[r2SCAN meta-GGA] NbYS4 in P2/c (remark: without LO-TO splitting): highest phonon wavenumber at q = 0 (without LO–TO splitting) = 429 cm^-1
[HSE06 hybrid DFT] Zn2Pd2Ca in I4/mmm: calculated energy gap = 0.00 eV
[PET-MAD-S 1.6+D3(BJ) (machine-learned potential)] indium orthovanadate in Cmcm, biaxial ε∥ = +0.75%, (100) plane: mean atomic volume = 13.6 Å^3/atom [lab value: unstrained InVO4 (Cmcm): volume = 13.53 Å³/atom (diffraction)]
[BEEF-vdW] Cu2PbSrAs2 in P-3m1: E_f = -0.42 eV atom⁻¹
[r2SCAN+rVV10] NbS2H in R3m: me* = 0.71 m_0
[PBEsol+SOC] IrCoTa2Zr2Si4 in C222: density of states N(E) averaged over approximately EF ± 0.2 eV = 0.885 states/eV per atom, highest spin moment of any atom = 0.853 μB, maximum on-site orbital magnetic moment (absolute value) = 0.082 μB
[BEEF-vdW] SnPbSeS in Pmm2, biaxial ε∥ = +3%, (100) plane: elastic strain energy = 9.593 meV atom⁻¹, half-trace of the in-plane stress tensor (compression negative) = 1.654 GPa
[r2SCAN meta-GGA] Sc3S in Cmcm: elastic Debye temperature θD = 445.1 K
[DFT (PBEsol)] antiperovskite InCo3N (remark: without LO-TO splitting): highest phonon wavenumber at q = 0 (without LO–TO splitting) = 526 cm^-1
[DFT (PBEsol)] RuLaK2O6 in Fm-3m: polycrystalline Poisson's ratio ν (Hill average) = 0.326, longitudinal wave velocity of the polycrystalline aggregate = 6.188 km/s, isotropic aggregate VS = 3.145 km/s, elastic Debye temperature θD = 424.7 K
[HSE06 hybrid DFT] Sn4Se3S3 in P2/m (remark: doubtful: it includes the strain energy of another functional's geometry): E_f = -0.30 eV atom⁻¹
[r2SCAN+rVV10] SiSeH2 in Cm, at the lattice parameters of SiSH2: minimum optical phonon frequency ω_min at the Γ point (imaginary modes negative) = 57.56 cm^-1
[r2SCAN meta-GGA] MgBaSe2 in Cmcm, at the lattice parameters of BaMgS2: minimum optical phonon frequency ω_min at the Γ point (imaginary modes negative) = -44.54 cm^-1
[DFT (PBEsol)] Ga5PSb4 in I-4: calculated minimum direct band gap = 0.296 eV
[PET-MAD-S 1.6 (machine-learned potential)] Ra2Rb2S2O in Cm: GH = 12.09 GPa, Young's modulus E in the Hill approximation = 30.14 GPa, highest phonon frequency at q = 0 for the cell used in the calculation = 315.8 cm^-1, formation energy referenced to the C2/m phases of Rb2Ra2O3 and Rb2Ra2S3 = 28.20 meV atom⁻¹, polycrystalline Poisson's ratio ν (Hill average) = 0.247, longitudinal wave velocity of the polycrystalline aggregate = 2.865 km/s
[HSE06 hybrid DFT] In2Rh4NbTa3 in Amm2, biaxial ε∥ = -0.8%, (010) plane: calculated energy gap = 0.00 eV
[WC] ZnCd3O8 in R-3 (remark: doubtful: it includes the strain energy of another functional's geometry): formation energy referenced to the Pa-3 phases of ZnO2 and CdO2 = 19.74 meV atom⁻¹
[DFT (PBEsol)] InAuZr in P-6m2: B0 = 127 GPa
[HSE06 hybrid DFT] Lu2YBiO6 in R3: calculated energy gap = 4.29 eV
[r2SCAN+D3(BJ)-ATM] α-cristobalite germanium(IV) oxide, biaxial ε∥ = +2%, (110) plane: mean atomic volume = 14.7 Å^3/atom [lab value: unstrained GeO2 (P42/mnm): volume = 9.26 Å³/atom (diffraction)]
[DFT (PBEsol)] Cd3Zn3S5Se in P3m1: calculated minimum direct band gap = 1.157 eV
[DFT (PBEsol)] PdAu2In4 in R-3m: density of states N(E) averaged over approximately EF ± 0.2 eV = 0.373 states/eV per atom
[SevenNet-0 (machine-learned potential)] TaLi3S3Te in R3m: mean atomic volume = 30.3 Å^3/atom
[optB88-vdW] PbBaTe2 in R-3m, at the lattice parameters of BaCaTe2: calculated minimum direct band gap = 1.677 eV